Calculated properties

crystal & space group & measured & method & result \\
\hline
NbVRu2Sb2 & Pm, no. 6 & - & r2SCAN & n(Sb 5s) per atom summed over filled states 1.5; band center ε_5s − E_VBM of occupied Sb states -10.13 eV; n(Sb 5p) per atom summed over filled states 3.4; band center ε_5p − E_VBM of occupied Sb states -3.64 eV \\
CsMgUF6 & Imma & - & r2SCAN+U & ⟨q_Bader⟩(Cs) 0.93 e; ⟨q_Bader⟩(Mg) 1.79 e; ⟨q_Bader⟩(U) 2.38 e; ⟨q_Bader⟩(F) -0.85 e \\
BaCaMg2Au4 & R-3m, no. 166 & - & r2SCAN & reflectance at 450 nm 58 %; reflectance at 550 nm 60 %; reflectance at 633 nm 62 %; reflectance at 650 nm 64 % \\
manganolangbeinite (K2Mn2(SO4)3) & - & refractive index = 1.572 (at 589 nm) & r2SCAN+U shifted to the HSE06 gap & long-wavelength refractive index 1.60; electronic contribution to the dielectric constant 2.56; RI at 589 nm 1.61; reciprocal dispersive power 72; energy at which direct absorption first reaches 1 per micrometre 6.51 eV; theoretical excess of the optical onset over the energy gap 0.49 eV \\
Ti2CoNi & P4/mmm & - & r2SCAN & absorptive part of the interband relative permittivity at 3 eV 25; absorptive part of the interband relative permittivity at 5 eV 11 \\
Sc4AuSnN & Cmcm, no. 63 & - & r2SCAN & Sc 3d projected DOS at the Fermi level (states/eV per Sc atom) 0.73; Au 5d projected DOS at the Fermi level (states/eV per Au atom) 0.067; Sn 5s projected DOS at the Fermi level (states/eV per Sn atom) 0.004; Sn 5p projected DOS at the Fermi level (states/eV per Sn atom) 0.13; N 2p projected DOS at the Fermi level (states/eV per N atom) 0.030 \\
Y2Zn3Ge & Pmm2, no. 25 & - & r2SCAN & n(Y 4d) per atom summed over filled states 2.4; centroid of the occupied Y 4d PDOS (EF = 0) -2.01 eV; n(Zn 3d) per atom summed over filled states 9.9; centroid of the occupied Zn 3d PDOS (EF = 0) -7.44 eV; n(Ge 4s) per atom summed over filled states 1.5; centroid of the occupied Ge 4s PDOS (EF = 0) -8.90 eV \\
ordered Au2Ga0.5Al0.5 & P2_1/c, no. 14 & - & r2SCAN & density of states at the Fermi energy including spin-orbit interaction 0.30 per eV per atom \\
C8H4N8 & P2_1, no. 4 & - & r2SCAN+rVV10 & mh* (∥ a) 2.1 m_e; b-axis hole mass mh,b 2.5 m_e \\
La2PtGa2 & C2/m, no. 12 & - & r2SCAN & density of states at the Fermi energy including spin-orbit interaction 0.73 per eV per atom \\
Ag5CuBr8 & I-4, no. 82 & - & r2SCAN+U+rVV10 & plasma frequency 1.17 eV; Fermi-surface rms average of vF 1.20 ×10⁵ m/s; electrical resistivity times electron MFP 51.3 ×10⁻¹⁶ Ω m²; lowest Drude plasma frequency 0.84 eV; ħω_p (max) 1.31 eV; ρ0λ along the best axis 42.8 ×10⁻¹⁶ Ω m² \\
CaAu2InAl & P4/nmm, no. 129 & - & r2SCAN & reflectance at 450 nm 65 %; reflectance at 550 nm 72 %; reflectance at 633 nm 72 %; reflectance at 650 nm 71 % \\
Rb6O(AsO4)Cl & F-43m, no. 216 & - & r2SCAN+rVV10 & ⟨q_Bader⟩(Rb) 0.82 e; ⟨q_Bader⟩(As) 2.76 e; ⟨q_Bader⟩(O) -1.36 e; ⟨q_Bader⟩(Cl) -0.88 e \\
BiAlSe2 & C2/c & - & r2SCAN+rVV10 & C46 -7.2 GPa \\
SrLa5Ag6 & Cmmm & - & r2SCAN & bulk resistivity times mean free path along the axis where the product is largest 20.9 ×10⁻¹⁶ Ω m² \\
PdRhVS4 & Imma, no. 74 & - & r2SCAN & ⟨q_Bader⟩(Pd) 0.35 e; ⟨q_Bader⟩(Rh) 0.60 e; ⟨q_Bader⟩(V) 1.54 e; ⟨q_Bader⟩(S) -0.62 e \\